DFT results

| formula | space group | system | theory | remark | result | lab value |
|---|---|---|---|---|---|---|
| Ba3Co2MoO9 | P6_3/mmc, No. 194 | - | r2SCAN meta-GGA | - | net magnetic moment μ 0.00 μB per atom | - |
| SnSi2Ge3 | I-4m2, No. 119 | -0.75% (001) biaxial strain | GFN1-xTB (tight binding) | - | lowest optical phonon frequency at Γ (imaginary shown as negative) 44.64 cm⁻¹ | - |
| HfSiO4 | P-4m2 | - | SevenNet-l3i5 (machine-learned potential) | - | formation enthalpy -2.63 eV/atom | HfSiO4 (hafnon (zircon structure), I41/amd): formation enthalpy = -2050.6 kJ/mol (298 K, drop solution calorimetry) |
| ScAl3O6 | R3, No. 146 | -0.5% (0001) biaxial strain | GGA-PBEsol | - | relative change in the (0001) interplanar spacing 0.329 % | - |
| Sr2HfTaO6 | I4/m, No. 87 | - | GGA-PBEsol | - | cell volume per atom 13.2 A^3/atom | - |
| bcc Mg | - | - | SevenNet-0 (machine-learned potential) | - | cell volume per atom 22.8 A^3/atom | Mg (P63/mmc): volume = 23.79 Å³/atom (diffraction) |
| BeCd3S2Se2 | P3m1 | - | GGA-PBE | - | theoretical minimum vertical band gap 0.959 eV | - |
| ordered Mg0.25Zn0.75O | P3m1, No. 156 | uniaxial [0001] strain of -2% | GGA-PBEsol | - | lattice constant a 3.273 Å; cell parameter along the c axis 10.16 Å; mass per unit volume 5.013 g/cc; avg. NN distance rNN 1.970 Å; shortest O nearest-neighbour distance 1.961 Å; longest O–X distance (X = first-shell neighbor) 1.986 Å | - |
| L12 PdCu3 | - | - | DFT-LDA | - | DOS near EF (about ±0.2 eV) 0.368 states/eV per atom; ⟨vF⟩ 7.058 10⁵ m/s | - |
| S | P3_121, No. 152 | - | PBE+D3 | - | cell volume per atom 25.9 A^3/atom | S (Fddd): volume = 25.76 Å³/atom (298 K, diffraction) |
| PbSb2O6 | P-31m | +2.4% biaxial strain in the (10-10) plane | r2SCAN meta-GGA | without LO-TO splitting | highest-frequency Γ mode without LO–TO splitting 649 cm⁻¹ | - |
| Li3Fe3NiO8 | R-3m | - | PET-OMat-S (machine-learned potential) | - | cell volume per atom 9.7 A^3/atom | - |
| BaSr2Ti3O9 | Cmmm, No. 65 | - | rigid-ion Morse (force field) | - | cell volume per atom 12.3 A^3/atom | - |
| SrC2N2S2 | C2/c, No. 15 | - | PET-OMat-S (machine-learned potential) | - | cell volume per atom 20.0 A^3/atom | volume = 19.12 Å³/atom (diffraction) |
| Ba2ZrPbO6 | P4/mmm, No. 123 | - | SevenNet-l3i5 (machine-learned potential) | without LO-TO splitting | highest-frequency Γ mode without LO–TO splitting 697 cm⁻¹ | - |
| NiAs-type PdSb | - | +3% (10-10) biaxial strain | MACE-MPA-0 (machine-learned potential) | - | E_strain 11.65 meV atom⁻¹; average in-plane stress (σxx + σyy)/2 (tensile > 0) 2.823 GPa | - |
| Cs2HgSe | Pm-3m, No. 221 | - | GGA-PBEsol | - | E − E(Fm-3m ordering) 70.83 meV atom⁻¹ | - |
| Au6SnGe | Pmm2 | -0.8% biaxial strain in the (001) plane | GGA-PBEsol | - | DOS near EF (about ±0.2 eV) 0.287 states/eV per atom; average in-plane stress (σxx + σyy)/2 (tensile > 0) -0.717 GPa | - |
| HfN | Fm-3m | on the lattice of TiN | PET-OMat-S (machine-learned potential) | - | G_Hill 193.8 GPa; VRH Young's modulus 525.6 GPa; single-crystal elastic constant C11 1294 GPa; single-crystal elastic constant C12 266.8 GPa; single-crystal elastic constant C44 86.75 GPa; ν (Hill average) 0.356 | unstrained HfN (cubic, Fm-3m): shear modulus = 202 GPa, Poisson's ratio = 0.25; unstrained HfN (rock salt, Fm-3m): Young's modulus = 411 GPa |
| Ti2WRu3 | Cmmm, No. 65 | under uniaxial strain of -1.5% in the [100] direction, other dimensions fixed | GGA-PBE | - | DOS near EF (about ±0.2 eV) 0.987 states/eV per atom; E_strain 4.176 meV atom⁻¹; uniaxial stress (+ tensile, − compressive) -5.544 GPa | - |
| ZrSeTe | - | 2D sheet | GGA-PBEsol | doubtful: it includes the strain energy of another functional's geometry | formation enthalpy -1.07 eV/atom | - |
| Ga2InAlSb4 | P3m1 | - | GGA-PBEsol | - | mass per unit volume 5.269 g/cc; avg. NN distance rNN 2.678 Å; lattice constant a 4.394 Å; cell parameter along the c axis 14.48 Å; average distance from the Sb site to its 4 nearest neighbors 2.700 Å | - |
| Bi3SbTe6 | - | 2D sheet, -2.4% uniaxial strain along the shortest lattice vector | GGA-PBE | - | lattice constant a 4.283 Å; unit-cell edge length b 7.661 Å; avg. NN distance rNN 3.071 Å; thickness excluding van der Waals radii 7.616 Å; shortest Te nearest-neighbour distance 2.977 Å; longest Te–X distance (X = first-shell neighbor) 3.298 Å | - |
| La2FeAlO6 | P4/mmm, No. 123 | - | GGA-PBEsol | doubtful: it includes the strain energy of another functional's geometry | formation enthalpy -2.95 eV/atom | - |
| ordered W0.5Mo0.5N | P-3m1, No. 164 | -1% (0001) biaxial strain | GGA-PBEsol | - | relative change in the (0001) interplanar spacing 0.642 % | - |
| CSi2O6 | C2, No. 5 | - | GGA-PBE | - | cell volume per atom 10.7 A^3/atom | - |
| ordered Ta0.5Nb0.5P | Pmm2, No. 25 | - | DFT-LDA | doubtful | ⟨vF⟩ 3.435 10⁵ m/s | - |
| ordered Ge0.75Si1.25C | P3m1, No. 156 | under 1.5 GPa | GFN1-xTB (tight binding) | - | theoretical E_gap 0.00 eV | - |
| ordered GaP0.2As0.8 | R3m, No. 160 | +1% (0001) biaxial strain | TPSS | - | me* 0.05 m_e | - |
| CaMn2Se4 | Fd-3m, No. 227 | - | r2SCAN meta-GGA | - | DOS near EF (about ±0.4 eV) 0.465 states/eV per atom; spin polarization P close to the Fermi level 99.82 %; maximum local spin moment 4.028 μ_B | - |
| In2Ga2AlSb5 | R3m, No. 160 | +1.5% (0001) biaxial strain, out-of-plane dimension fixed | GGA-PBE | without LO-TO splitting | highest-frequency Γ mode without LO–TO splitting 293 cm⁻¹ | - |
| CoZnS2 | Cm, No. 8 | - | DFT-LDA | doubtful: it includes the strain energy of another functional's geometry | formation enthalpy -0.52 eV/atom | - |